1. (1 0 0)-oriented beta-Ga₂O₃ surface (C2/m), film 12.1 angstroms in thickness: RPBE VBM depth below vacuum 6.9 eV
2. GeSi3 (P21/m), (010) surface, 5.8 Å film, hydrogen-capped: HSE06 VBM depth below vacuum 5.6 eV
3. (0 1 0)-oriented TiO₂-II surface, film 8.1 angstroms in thickness: LDA VBM depth below vacuum 7.5 eV [lab value: TiO2 (anatase, I41/amd): ionisation energy 7.3 eV (valence band maximum relative to vacuum)]
4. (112̄0)-oriented hexagonal CdSe surface, film 4.3 angstroms in thickness: HSE06@PBE VBM depth below vacuum 6.5 eV [lab value: CdSe (wurtzite, P63mc): ionisation energy 6.62 eV (photothreshold)]
5. (1 1 0)-oriented NaI surface (Fm3̄m), film 4.5 angstroms in thickness: vdW-DF-cx VBM depth below vacuum 5.9 eV [lab value: NaI (Fm-3m): ionisation energy 7.26 eV (photoelectric threshold)]
6. MgO (Fm-3m), (001) surface, 8.4 Å film: PBEsol VBM depth below vacuum 5.3 eV [lab value: MgO (Fm-3m): ionisation energy 6.7 eV (MIES)]
7. ordered Cd₀.₇₅Hg₀.₂₅Cl₁.₂₅Br₀.₇₅ (Cm), ultrathin sheet, number of layers: 1: LDA VBM depth below vacuum 7.7 eV
8. Ga₂AlIn₃Se₆, ultrathin sheet: revPBE+D3(BJ) (remark: doubtful) VBM depth below vacuum 6.0 eV
9. (112̄0)-oriented Sr₂PH surface (P3m1), film 8.8 angstroms in thickness: r²SCAN+D3(BJ) VBM depth below vacuum 3.3 eV
10. (0 1 0)-oriented MgSiSb₂ surface (Pna2₁), film 13.5 angstroms in thickness: r2SCAN VBM depth below vacuum 5.1 eV
11. (1 0 0)-oriented InI surface (Cmcm), film 9.5 angstroms in thickness: PBEsol VBM depth below vacuum 5.0 eV
12. GaP, (101̄0)-cut slab, ≈10-Å-thick layer: rSCAN VBM depth below vacuum 5.6 eV
13. ZrSe₂, ultrathin sheet: PBEsol VBM depth below vacuum 5.5 eV
14. HfO₂, (001)-cut slab, ≈8-Å-thick layer: PBE VBM depth below vacuum 5.2 eV
15. (1 0 0)-oriented ordered In₀.₅Ga₀.₅N surface (Pmn2₁), film 8.5 angstroms in thickness: PBEsol VBM depth below vacuum 5.5 eV
16. α-cristobalite SiO2 (P41212), (100) surface, 5.0 Å film: PBEsol VBM depth below vacuum 8.6 eV [lab value: SiO2 (amorphous): ionisation energy 9.4 eV]
17. (0 1 0)-oriented AlGa₂AsSb₂ surface (Imm2), film 6.4 angstroms in thickness: HSE06 VBM depth below vacuum 5.1 eV
18. (1 0 0)-oriented AlAgLi₂N₂ surface (Pmn2₁), film 6.4 angstroms in thickness: PBE (remark: doubtful: the cells may differ in a second way, such as a distortion that only some of them made, so their differences needn't come from the stated change) VBM depth below vacuum 3.0 eV
19. HfSe2 (P21/c), (001) surface, 16.2 Å film: PBE VBM depth below vacuum 5.3 eV
20. Bi3SbTe6 (Cm), sheet, 1 layer: PBE+D3(BJ) VBM depth below vacuum 5.2 eV
21. (1 0 0)-oriented GeSc₂Te₄ surface (I4̄m2), film 8.9 angstroms in thickness: PBEsol VBM depth below vacuum 4.8 eV
22. (0001)-oriented Y₂O₃ surface (R3̄c), film 7.5 angstroms in thickness: PBEsol VBM depth below vacuum 4.3 eV
23. (112̄0)-oriented ordered Ba₀.₅Sr₀.₅O surface (R3̄m), film 7.6 angstroms in thickness: PBE VBM depth below vacuum 2.9 eV
24. beta-GaSe (P6₃/mmc), ultrathin sheet, number of layers: 1: PBE0@PBE VBM depth below vacuum 6.7 eV [lab value: GaSe (P-6m2): ionisation energy 5.4 eV (ultraviolet photoemission in ultrahigh vacuum)]
25. AlBP2, sheet: HSE06@PBE VBM depth below vacuum 5.6 eV
26. PtHfS₄ (P2/m), ultrathin sheet, 2 ML: HSE06 (remark: doubtful: the cells may differ in a second way, such as a distortion that only some of them made, so their differences needn't come from the stated change) VBM depth below vacuum 6.6 eV
27. SnSiO4 (C2221), (110) surface, 15.3 Å film: PBE+D3 VBM depth below vacuum 8.5 eV
28. Zn3S2Se (Imm2), (010) surface, 17.3 Å film: PBEsol+D3(BJ) VBM depth below vacuum 5.8 eV
29. (1 0 1)-oriented Bi₂O₂Se surface (I4/mmm), film 11.1 angstroms in thickness: PBEsol VBM depth below vacuum 4.6 eV [lab value: Bi2O2Se (I4/mmm): ionisation energy 5.1 eV (n-type, valence band level)]
30. 1T-SnSe₂, ultrathin sheet, number of layers: 1: MS2 VBM depth below vacuum 6.2 eV
31. 4H-Ge (P63/mmc), (0001) surface, 20.0 Å film, hydrogen-capped: LDA VBM depth below vacuum 3.8 eV
32. (0 1 0)-oriented NaNO₂ surface (Imm2), film 8.1 angstroms in thickness: PBEsol VBM depth below vacuum 6.1 eV